Computed values

nickel orthotellurate (R3) | r2SCAN+rVV10 | spin moment per Ni atom: 1.63 μ_B [lab value: ordered moment 2.03 μB (for Ni, neutron powder diffraction)]
R-phase bismuth ferrite | vdW-DF2 | computed band gap Eg: 1.00 eV
MnP-type iridium monosilicide | HSE06, corrected for spin-orbit coupling | computed band gap Eg: 0.00 eV
rubidium carbonate (P2_1/c), r²SCAN-relaxed geometry | RPA | ΔEf: -1.90 eV per atom [lab value: formation enthalpy -269.6 kcal/mol (298 K)]